First-principles data

We ran SCAN on the (100) surface of tetragonal ordered Hf0.5Ti0.5N (P4/nmm, tetragonal) (9.4-Å-thick slab) (remark: doubtful: it includes the strain energy of another functional's geometry) and found that its surface energy is 2.73 J/m². We ran r²SCAN on trigonal Al1 As3 Ga2 (P3m1, trigonal) and found that its theoretical widest gap near the Fermi level is 1.132 eV and its theoretical gap between filled and empty levels is 1.132 eV. We ran PET-OMAD-S (machine-learned potential) on rhombohedral As2 Ga6 In1 Sb5 (R3m, rhombohedral) and found that its shear modulus (Hill average) is 26.54 GPa, its Young's modulus (Hill average) is 67.82 GPa, its elastic constant C11 is 91.68 GPa, its elastic constant C12 is 33.17 GPa, its elastic constant C13 is 27.05 GPa and its elastic constant C33 is 99.71 GPa. We ran vdW-DF-C09 on TaNbTiVSe8 (P-1) and found that its density of states within about 0.4 eV of the Fermi level is 0.570 states/eV per atom, its spin polarisation near the Fermi level is 29.39 % and its largest spin moment on one atom is 1.585 μB. When trigonal Al2 N1 P1 (P3m1, trigonal) is calculated with GGA-PBE, the lattice constant a is 3.489 Å and the lattice constant c is 5.794 Å. When orthorhombic Ge1 O5 W1 (Pmma, orthorhombic) is calculated with HSE06@PBE, the theoretical band gap is 1.98 eV. In experiments on WS2 (R3m), the volume is 17.74 Å³/atom (diffraction). When 3R-WS2 (R3m) is calculated with MACE-MPA-0+D3(BJ) (machine-learned potential), the volume is 17.7 Å³ per atom. When the (100) surface of monoclinic ordered Hf1.5Ti0.5NbN3 (C2/m, monoclinic) (20.0-Å-thick slab) is calculated with GGA-PBE, the work function is 2.60 eV.